Simulation summary

With DFT (PBE), we obtain for tetragonal Cu6InSn in P4/mmm, #123 a formation energy per atom of 0.04 eV atom⁻¹.
Calculations on tetragonal Rb2CsScF6 in I4/m, #87 with MS2 (remark: doubtful: it includes the strain energy of another functional's geometry) yield a formation energy per atom of -3.22 eV atom⁻¹.
Calculations on tetragonal Cs3ZnBr5 in I4/mcm, #140 with DFT-LDA yield a formation energy per atom of -1.87 eV atom⁻¹.
Calculations on tetragonal CsSbNb2O7 in P4/mmm, #123 with MACE-MPA-0 (machine-learned potential) yield a formation energy per atom of -2.22 eV atom⁻¹.
Calculations on monoclinic ordered Ga0.5Al0.5Sb in Cm, #8 (ordering with Cm symmetry, 39% of pairs unlike) with PET-MAD-S 1.6 (machine-learned potential) yield a formation energy per atom of -0.25 eV atom⁻¹.
Calculations on Mn2CoP in I-4 with DFT (PBE) yield a formation energy per atom of -0.36 eV atom⁻¹.
With SevenNet-l3i5 (machine-learned potential), we obtain for monoclinic WGeSi in Cm, #8 a formation energy per atom of -0.14 eV atom⁻¹.
Calculations on MnP-type platinum silicide with DFT (PBEsol) yield a formation energy per atom of -0.74 eV atom⁻¹. Experimentally, PtSi (Pnma) has a formation enthalpy of -120 kJ/mol, or -0.62 eV/atom (298.15 K).
With r2SCAN+D3(BJ), we obtain for trigonal WHfS3Te in P3m1, #156 a formation energy per atom of -0.91 eV atom⁻¹.
With PET-OMAD-S (machine-learned potential), we obtain for hexagonal TiNbAlC in P-6m2, #187 a formation energy per atom of -0.69 eV atom⁻¹.
With MACE-MPA-0 (machine-learned potential), we obtain for tetragonal Sr2ZrSnO6 in P4/m, #83 a formation energy per atom of -2.88 eV atom⁻¹.
With PBE+U, we obtain for tetragonal Li2CoHfF8 in I-4, #82 a formation energy per atom of -3.40 eV atom⁻¹.
With revPBE, we obtain for orthorhombic vanadium-gallium (V3Ga) in Cmmm, #65 (remark: doubtful: it includes the strain energy of another functional's geometry) a formation energy per atom of -0.06 eV atom⁻¹.
With PET-OMAD-S+D3(BJ) (machine-learned potential), we obtain for trigonal In2Ga3AlSb6 in P3m1, #156 a formation energy per atom of -0.02 eV atom⁻¹.
Calculations on cubic Ni2InGe in Fm-3m, #225 with DFT (PBEsol) yield a formation energy per atom of -0.10 eV atom⁻¹.
Calculations on rhombohedral Ge2Si3C3Sn2 in R3m, #160 with r2SCAN+rVV10 yield a formation energy per atom of 0.34 eV atom⁻¹.